Simulation summary

With DFT (PBEsol), we obtain for calcite-type aluminum orthoborate (remark: without LO-TO splitting) a highest-frequency Γ mode without LO–TO splitting of 1246 cm-1.

With DFT (PBEsol), we obtain for Cd4SiS6 (Cc) a length of lattice vector a of 12.27 Å, a cell length b of 7.020 Å, a unit cell dimension c of 12.29 Å, a ρ of 4.485 g cm⁻³, an average nearest-neighbour interatomic distance of 2.338 Å and a ∠(a, c) of the conventional cell of 110.4 degrees. Experimentally, Cd4SiS6 (Cc) has a = 12.31, b = 7.041, c = 12.336 Å (diffraction structure determination, on the paper's own axes) and a density of 4.446 g/cm³ (monoclinic, calculated from lattice parameters).

With DFT (PBEsol), we obtain for zinc silicon nitride (P3m1, #156) (remark: doubtful) a static k value of 10.6.

Calculations on ScF3 (P-3m1) with DFT (PBEsol) (remark: doubtful) yield a volume per atom of 11.9 Å3/atom. Experimentally, ScF3 (Pm-3m) has a volume of 16.15 Å³/atom (300 K, diffraction).

Calculations on Sr2ZrSnO6 (I4/m, #87) ((100) in-plane biaxial strain of -1.6%) with HSE06@PBE yield a calculated band gap of 6.24 eV.

With DFT (PBEsol), we obtain for TiSi2C2Sn (Imm2, #44) a volume per atom of 14.7 Å3/atom.

Calculations on Ba2LaRuO6 (R-3, #148) (at 2.5 gigapascals) with DFT (PBEsol) (remark: doubtful: the gap is so narrow that the bands may be crossed or inverted) yield a calculated band gap of 0.12 eV.

Calculations on GaAlO3 (Cm, #8) (ε = +3% along [001], all other strain components zero) with DFT (PBEsol) yield an average electron effective mass of 0.30 m0.

Calculations on Ba3Fe2O5Se (P4/mmm, #123) with r²SCAN+rVV10 (remark: doubtful: it includes the strain energy of another functional's geometry) yield an E_form of -2.30 eV/atom.

With DFT (PBEsol), we obtain for a 2D slab of AgBP2S6 (isotropic in-plane strain of -0.75%) an electron affinity of 4.51 eV.

With DFT (PBE), we obtain for tetragonal LLTO (LiLaTi2O6) a volume per atom of 11.8 Å3/atom.

With DFT (PBE), we obtain for A15 Cr3Ge ((001) in-plane biaxial strain of +1%) a volume per atom of 12.2 Å3/atom.

Calculations on Ta3Nb2C5 (I4/mmm) with r2SCAN meta-GGA yield a calculated band gap of 0.00 eV.

With DFT (PBE), we obtain for a 2D slab of titanium(IV) sulfide an electron affinity of 5.76 eV.

Calculations on calcium lanthanum sulfide (I-42d, #122) ((001)-plane biaxial strain: +2%, cell clamped out of plane) with HSE06@PBE yield a calculated direct gap Eg,dir of 3.390 eV. In experiments on unstrained CaLa2S4 (Th3P4 type, I-43d), the band gap is 2.7 eV (powder).

With PET-OMat-S+D3(BJ) (machine-learned potential), we obtain for trigonal tellurium ((0001) in-plane biaxial strain of -2.4%) (remark: without LO-TO splitting) a highest-frequency Γ mode without LO–TO splitting of 133 cm-1. When unstrained Te (P3221) is measured, the highest zone-centre phonon is 142 cm⁻¹ (Raman).

With r2SCAN meta-GGA, we obtain for Co2PdSi6 (P-3m1, #164) an E_form of -0.34 eV/atom.

With r2SCAN meta-GGA, we obtain for CSi3 (P-4m2, #115) an electronic density of states near the Fermi level (within about 0.2 eV) of 0.104 states/eV per atom.

Calculations on hexagonal cesium magnesium trichloride (P63/mmc, #194) ((0001) in-plane biaxial strain of -0.5%) with DFT (PBE) yield an average electron effective mass of 0.38 m0.

Calculations on α-PbO2-type stannic oxide (Pbcn, #60) (at 6 gigapascals) with DFT (PBE) yield a calculated band gap of 1.34 eV. As measured, SnO2 (Pbcn) has a band gap of 3.74 eV (film, optical transmission).

With PBE+D3, we obtain for SnSi5C6 (P3m1) (+0.75% biaxial strain in the (0001) plane) a calculated band gap of 0.86 eV.

Calculations on Li3TaNb2O9 (Cm, #8) with HSE06@PBE yield a calculated direct gap Eg,dir of 4.964 eV.

With DFT (PBEsol), we obtain for AgCuAl2 (Pmmm, #47) a calculated band gap of 0.00 eV.

Calculations on TiWS3Se (P3m1, #156) with TPSS yield a Fermi-level density of states of 0.324 states/eV per atom.